At the r²SCAN+SOC level, orthorhombic Pd2 Ta1 [#71] shows a mean atomic volume of 15.5 Å³ per atom. In experiments on it, the volume is 15.36 Å³/atom (diffraction). At the GGA-PBEsol level, monoclinic ordered Ga1.5Al0.5PN [#6] shows a longitudinal wave velocity of the polycrystalline aggregate of 6.879 km/s, a v_t (polycrystal) of 3.874 km/s and a Debye temperature from elastic wave velocities of 518.2 K. According to r²SCAN, rhombohedral Ca1 In1 S1 Se1 [#160] (in the unit cell of CaYSeS) (remark: without LO-TO splitting) has a maximum zone-center phonon frequency (no LO-TO splitting) of 241 cm⁻¹. At the PET-MAD-S 1.6 (machine-learned potential) level, Ta4AlGa [I422] shows a stiffness matrix element C44 of 91.68 GPa, a Poisson's ratio (Voigt–Reuss–Hill average) of 0.280, a longitudinal wave velocity of the polycrystalline aggregate of 4.603 km/s, a v_t (polycrystal) of 2.545 km/s and a Debye temperature from elastic wave velocities of 329.3 K. At the HSE12 level, tetragonal Fe3 Si2 W1 [#123] (+1.5% [100] uniaxial strain) shows a density of states within about 0.2 eV of the Fermi energy of 0.240 states/eV per atom, an E(ε) − E(0) of 3.273 meV/atom and a tension-positive uniaxial stress of 6.976 GPa. At the r²SCAN+rVV10 level, rhombohedral F6 Ge4 S1 [#146] (at 6 gigapascals) shows a theoretical smallest valence-to-conduction band gap at the same k-point of 3.037 eV. At the r²SCAN level, Ba2LaTaO6 [C2/m] (-2% biaxial strain in the (001) plane) shows a lattice parameter along the a axis of 10.32 angstrom, a b-axis lattice constant of 5.973 angstrom, a lattice constant c of 6.207 angstrom, a crystallographic density D_x of 7.225 g/cm³, a mean nearest-neighbour distance of 2.182 angstrom and a shortest center-to-vertex distance in the O coordination polyhedron of 1.993 angstrom. According to PBEsol+D3(BJ), tetragonal Ag1 Bi1 F4 [#123] has an enthalpy of formation of -1.99 eV/atom. According to HSE, n = 2 Ruddlesden–Popper Sr3Ti2O7 has a theoretical smallest valence-to-conduction band gap at the same k-point of 3.750 eV. According to GGA-PBEsol, orthorhombic Ag1 Sn4 [#68] has a crystallographic density D_x of 7.755 g/cm³, a mean nearest-neighbour distance of 2.860 angstrom, a lattice parameter along the a axis of 6.517 angstrom, a b-axis lattice constant of 11.63 angstrom, a lattice constant c of 6.582 angstrom and a mean Ag-site bond distance (CN = 8) of 2.880 angstrom. According to r²SCAN, cubic Al4 N1 P3 [#221] has an enthalpy of formation of -0.24 eV/atom. At the r²SCAN level, tetragonal Ge1 Li2 Mg1 Te4 [#82] shows an enthalpy of formation of -0.73 eV/atom. At the optB86b-vdW level, tetragonal C2 Nb1 Si1 Ta2 [#107] (remark: doubtful: it includes the strain energy of another functional's geometry) shows an enthalpy of formation of -0.34 eV/atom. At the WC level, hexagonal ordered Ti2Ga0.5Al0.5N [#187] shows a mean atomic volume of 12.9 Å³ per atom. According to HSE, orthorhombic Au2 B1 [#58] has a density of states within about 0.2 eV of the Fermi energy of 0.244 states/eV per atom. According to r²SCAN, LiCu3 [Pm-3m] has a frequency of the lowest Γ-point optical mode (negative values denote imaginary frequencies) of 173.8 cm⁻¹. According to rSCAN, rhombohedral Al1 P1 Se1 Zn1 [#160] has an average electron effective mass of 0.36 m_0. According to GGA-PBEsol, trigonal Cd1 Mg4 O6 Zn1 [#164] (-2.4% strain along [0001], no Poisson relaxation) has an E(ε) − E(0) of 6.101 meV/atom and a tension-positive uniaxial stress of -7.834 GPa. At the r²SCAN level, L12 HfPt3 [#221] (remark: without LO-TO splitting) shows a maximum zone-center phonon frequency (no LO-TO splitting) of 165 cm⁻¹. According to rMS-RPBEl, tetragonal Pt1 Si1 Sr1 Zn2 [#107] has a density of states within about 0.2 eV of the Fermi energy of 0.336 states/eV per atom. At the r²SCAN level, orthorhombic Sc2 Se3 [#62] ((001) plane strained biaxially by +3%) shows a frequency of the lowest Γ-point optical mode (negative values denote imaginary frequencies) of 50.86 cm⁻¹. At the HSE level, orthorhombic Mg2 Ra1 Se3 [#71] shows a highest phonon frequency at q = 0 for the cell used in the calculation of 287.6 cm⁻¹. According to LDA (VWN), rhombohedral Ag1 La2 Ni1 [#160] has a density of states within about 0.2 eV of the Fermi energy of 0.819 states/eV per atom and a Fermi velocity averaged over the Fermi surface of 2.986 10⁵ m/s. According to r²SCAN+D3(BJ), trigonal O1 Zn1 [#156] has a theoretical smallest valence-to-conduction band gap at the same k-point of 1.210 eV. Measurements on O1 Zn1 (wurtzite, P63mc) find a band gap of 3.37 eV.